## LaPaO4 (I41/amd)
DFT (r2SCAN) results
volume: 14.0 Å³ per atom

## U3P3S (R-3)
DFT (r2SCAN) results
volume: 20.9 Å³ per atom

## Zn4FeO5 (Aem2)
r2SCAN+U results
volume: 12.4 Å³ per atom

## Lu2CdTiO6 (Cm)
DFT (r2SCAN) results
volume: 13.2 Å³ per atom

## Cs2LiGdCl6 elpasolite
r2SCAN+rVV10 results
volume: 28.4 Å³ per atom

## CeNi2Al5 (Immm)
DFT (r2SCAN) results
volume: 16.6 Å³ per atom
experimental value: volume = 16.70 Å³/atom (diffraction)

## Ca3HgN (Cmcm)
DFT (r2SCAN) results
volume: 23.8 Å³ per atom

## titanium monoselenide (Pnma)
DFT (PBE) results
volume: 17.6 Å³ per atom
experimental value: volume = 17.56 Å³/atom (diffraction)

## CsAuO (I4/mmm)
DFT (r2SCAN) results
volume: 27.0 Å³ per atom
experimental value: volume = 26.54 Å³/atom (diffraction)

## Ba2Rh3ZnP4 (C222)
DFT (r2SCAN) results
volume: 20.1 Å³ per atom

## V5B4S4 (C2/m)
DFT (PBE) results
volume: 11.5 Å³ per atom

## RbMnH3 (Pm-3m)
r2SCAN+rVV10 results
volume: 13.3 Å³ per atom

## Ru2OsRh2Ir3 (Cmmm)
DFT (PBE) results
volume: 14.2 Å³ per atom

## RbSrLaI6 (P312)
r2SCAN+rVV10 results
volume: 49.8 Å³ per atom

## LaInF6 (C2)
DFT (r2SCAN) results
volume: 12.9 Å³ per atom

## TmMg5In3 (Amm2)
DFT (r2SCAN) results
volume: 23.4 Å³ per atom

## potassium hexachlorotantalate(V) (I-4)
r2SCAN+rVV10 results
volume: 28.7 Å³ per atom

## LiLaP2Se6 (R3)
r2SCAN+D4 results
volume: 26.5 Å³ per atom

## HfTaN3 (R-3)
DFT (r2SCAN) results
volume: 12.0 Å³ per atom

## TiBr2 (P-3m1)
r2SCAN+rVV10 results
volume: 26.0 Å³ per atom

## ordered Ba0.5Sr0.5O (I41/amd)
HSEsol results
volume: 18.6 Å³ per atom

## HoWN3 (Pnma)
DFT (PBE) results
volume: 11.9 Å³ per atom

## SrMgTl (Imm2)
DFT (r2SCAN) results
volume: 30.7 Å³ per atom

## Sc2MgAl (Cmcm)
DFT (r2SCAN) results
volume: 20.9 Å³ per atom

## BaRhN (P63/mmc)
r2SCAN+rVV10 results
volume: 25.5 Å³ per atom

## Ba2LuWO6 (Fm-3m)
DFT (PBE) results
volume: 14.7 Å³ per atom

## C2N4S2 (C2/m)
rev-vdW-DF2 results
volume: 15.7 Å³ per atom

## CaRh2As2 (P3221)
DFT (r2SCAN) results
volume: 19.6 Å³ per atom

## Lu7AlC2 (Fm-3m)
DFT (r2SCAN) results
volume: 22.4 Å³ per atom

## MnCr4VS8 (C2/m)
DFT (r2SCAN) results
volume: 17.1 Å³ per atom

## K3Rh5Te10 (C2/m)
DFT (r2SCAN) results
volume: 30.7 Å³ per atom

## Ta2NiB2 (P4/mbm)
DFT (r2SCAN) results
volume: 11.1 Å³ per atom